First-principles data

rev-vdW-DF2 gives a (0001)-oriented ZrTi3 surface (P6_3/mmc, no. 194) (d_slab = 9.4 Å) a work function of 4.54 eV.

DFT-PBE gives the Sb_Se defect in a sheet of In2SeS (11.1% Sb-doped) (remark: doubtful) a work function of 5.90 eV.

DFT-PBE gives a (010)-oriented Ni2CuAl3 surface (Cmmm, no. 65) (d_slab = 18.4 Å) a work function of 4.62 eV.

DFT-PBEsol gives a (100)-oriented B11 TiCu surface (d_slab = 6.2 Å) a work function of 3.66 eV.

DFT-r2SCAN gives the (100) surface of Pt2Mo-type VNi2 (Immm) (5.0 Å film) a work function of 4.35 eV.

DFT-r2SCAN predicts that a (100)-oriented HfTi5N6 surface (C2/m, no. 12) (d_slab = 6.5 Å) has a work function of 2.79 eV.

RPBE predicts that a (11-20) film of Li3InGa (about 9 Å thick, with Hg for the outermost In) has a work function of 3.56 eV.

DFT-PBE gives a (100)-oriented Nb2CN surface (Imm2, no. 44) (d_slab = 6.0 Å) a work function of 3.96 eV.

DFT-PBEsol predicts that a (100)-oriented RuNi3 surface (Pmmn, no. 59) (d_slab = 4.1 Å) has a work function of 5.26 eV.

revPBE gives the (010) surface of TiSi (Cmmm) (10.3 Å film) a work function of 3.25 eV.

WC predicts that a (100)-oriented gamma-triphosphorus pentanitride surface (d_slab = 5.2 Å) has a work function of 5.96 eV.

DFT-HSE06 predicts that a 2D slab of graphite (carbon) (P6_3/mmc, no. 194) (number of layers: 5) has a work function of 4.36 eV. In the lab, C (graphene, P63/mmc) shows a work function of 4.39 eV (monolayer, threshold X-PEEM).

DFT (LDA) predicts that a (001)-oriented TiCoSi surface (Pnma, no. 62) (d_slab = 10.2 Å) has a work function of 3.83 eV.

DFT-PBEsol gives a (0001)-oriented Cu3Sn surface (P6_3/mmc, no. 194) (d_slab = 6.4 Å) a work function of 4.64 eV.

DFT-PBEsol predicts that the (11-20) surface of Sc4CdPb (P-6m2) (7.5 Å film) has a work function of 3.78 eV.

DFT (LDA) predicts that a (11-20)-oriented VSiC2 surface (P3m1, no. 156) (d_slab = 4.7 Å) has a work function of 4.85 eV.